Calculated properties

Measurements on CeIr2Si2 (I4/mmm) find a volume of 17.00 Å³/atom (diffraction). PBEsol gives α-CeIr$_{2}$Si$_{2}$ a volume of 16.5 Å³ per atom.
In the lab, Cu2GeSe3 (Cc) shows a volume of 21.48 Å³/atom (293 K, diffraction). PBEsol predicts that orthorhombic copper germanium selenide [Imm2, orthorhombic] has a volume of 21.2 Å³ per atom.
In experiments on SiO2 (P43212), the volume is 14.35 Å³/atom (diffraction). BKS (force field) gives low cristobalite (silicon(IV) oxide) a volume of 13.2 Å³ per atom.
PET-MAD-S 1.6 (machine-learned potential) predicts that ordered AlAs$_{0.5}$Sb$_{0.5}$ [P-4m2, tetragonal] has a volume of 26.1 Å³ per atom.
PBE gives Sr$_{2}$ZrTiO$_{6}$ [P4/mmm, tetragonal] a volume of 13.4 Å³ per atom.
PBE predicts that CdHgSb$_{2}$S$_{4}$Cl$_{2}$ [Pmn2$_{1}$, orthorhombic] has a volume of 24.9 Å³ per atom.
Experimentally, Ta2O5 (Pmmm) has a volume of 12.73 Å³/atom (diffraction). MACE-MPA-0 (machine-learned potential) gives ditantalum pentoxide [Cmmm, orthorhombic] a volume of 14.2 Å³ per atom.
r²SCAN+rVV10 predicts that WReS$_{3}$Te [P2$_{1}$/m, monoclinic] has a volume of 20.0 Å³ per atom.